- Mg₄Pt₃ in R3̄m, rhombohedral: GAM volume per atom 18 Å^3/atom
- SnGe2Se6 in C2/c: r2SCAN volume per atom 29 Å^3/atom
- PtS₄Te in P1̄, triclinic: rVV10 volume per atom 22 Å^3/atom
- calcia: LDA volume per atom 13 Å^3/atom [expt.: volume = 13.94 Å³/atom (298 K, diffraction)]
- AsCsNa₄PRb in C2, monoclinic: HSE06 volume per atom 32 Å^3/atom
- Sc6O3N2 in C2/m: r2SCAN volume per atom 12 Å^3/atom
- BiScTe in P4/nmm, tetragonal: PBEsol volume per atom 26 Å^3/atom
- HfZrNb2Sn2 in I4mm: r2SCAN volume per atom 21 Å^3/atom